Computed values

| compound | symmetry | system | functional | remark | result | lab value |
|---|---|---|---|---|---|---|
| VClBr₃ | Pmn2₁, #31 | P = 1 GPa | sX-LDA | - | largest spin moment on one atom 1.352 μB | - |
| CaMnF₆ | R3̄m, #166 | fixed SrMnF₆ cell | HSE | - | largest spin moment on one atom 2.667 μB | - |
| GdVO₄ | P4/nbm, #125 | - | HSE | - | largest spin moment on one atom 6.959 μB | - |
| Ba2V3O9 | P21 | - | GGA-PBEsol | - | largest spin moment on one atom 0.713 μB | - |
| WVTe₄ | P6̄m2, #187 | - | r2SCAN+rVV10 | - | largest spin moment on one atom 1.249 μB | - |
| CsNaMnTe₂ | I4̄m2, #119 | - | r2SCAN+rVV10 | - | largest spin moment on one atom 4.640 μB | - |
| CaMnCr₄Se₈ | F4̄3m, #216 | - | HISS | - | largest spin moment on one atom 4.611 μB | - |
| CuC₂N₂O₂ | P1̄, #2 | - | TASK | not the ground state | largest spin moment on one atom 0.683 μB | - |
| CoFeSb | P4/nmm, #129 | - | GGA-PBEsol | doubtful: two programs disagree under PBEsol | largest spin moment on one atom 1.982 μB | - |
| Na₂MnI₅Br | I4mm, #107 | - | r²SCAN | - | largest spin moment on one atom 3.611 μB | - |
| FeC₂N₂S₂ | C2/m, #12 | -1.5% [100] uniaxial strain | HSE | not the ground state | largest spin moment on one atom 3.460 μB | unstrained FeC2N2S2 (C2/m): ordered moment 4.95 μB (for Fe, 10 K, neutron powder diffraction) |
| Ba₄ZnCuO₆ | C2/m, #12 | - | r2SCAN+rVV10 | - | largest spin moment on one atom 0.565 μB | - |
| CuMoO₄-III | - | under biaxial strain of -4.5% in the (010) plane, other dimensions fixed | HSE | not the ground state | largest spin moment on one atom 0.759 μB; energy relative to the unstrained cell 42.67 meV/atom; mean in-plane stress, positive in tension -14.78 GPa | - |
| wolframite NiWO₄ | - | (010) biaxial strain, ε = +1.5% | B1WC | not the ground state | largest spin moment on one atom 1.694 μB | NiWO4 (P2/c): ordered moment 2.25 μB (for Ni, by neutron diffraction, on a single crystal) |
| MnGeF₆ | P1̄, #2 | - | vdW-DF2 | - | largest spin moment on one atom 4.541 μB | - |
| FeIr₇ | Fm3̄m, #225 | P = 20 GPa | r2SCAN+SOC | not the ground state | largest spin moment on one atom 3.339 μB; largest orbital moment on one atom, in size 0.076 μB | - |
| CaRuO4 | I41/a | - | MS-PBEl | - | largest spin moment on one atom 1.043 μB | - |
| CuSe₂O₅ | C2/c, #15 | - | rVV10 | not the ground state | largest spin moment on one atom 0.599 μB | ordered moment 0.52 μB (monoclinic, single crystal, for Cu, 6 K, single-crystal neutron diffraction) |
| AgMnInTe3 | P1 | +1.5% biaxial strain in the (100) plane | WC | - | largest spin moment on one atom 4.191 μB | - |
| CrCdAlF6 | P312 | - | r2SCAN+SOC | - | largest spin moment on one atom 2.856 μB; largest orbital moment on one atom, in size 0.026 μB | - |
| MnCr2Te4 | P-1 | - | HSE | - | largest spin moment on one atom 4.571 μB | - |
| GdTlS₂ | R3̄m, #166 | - | B1WC | - | largest spin moment on one atom 6.846 μB | - |
| hexagonal InFeO₃ | - | P = 6 GPa | HSE | not the ground state | largest spin moment on one atom 4.103 μB | - |
| Ca₄MnFeN₄ | Cm, #8 | - | r²SCAN | not the ground state | largest spin moment on one atom 2.389 μB | - |